DFT results

EAM (force field) predicts that B2 TiCo has a Hill shear modulus of 30.00 GPa, an isotropic Young's modulus in the Voigt–Reuss–Hill (VRH) scheme of 83.52 GPa, an elastic stiffness c11 of 132.6 GPa, an elastic stiffness c12 of 127.3 GPa, an elastic stiffness c44 of 87.67 GPa and a polycrystalline Poisson's ratio ν (Hill average) of 0.392. As measured, it has a shear modulus of 54 GPa, a Young's modulus of 143 GPa, a C11 of 203 GPa (rectangular parallelepiped resonance), a C12 of 129 GPa (rectangular parallelepiped resonance) and a C44 of 68 GPa (rectangular parallelepiped resonance).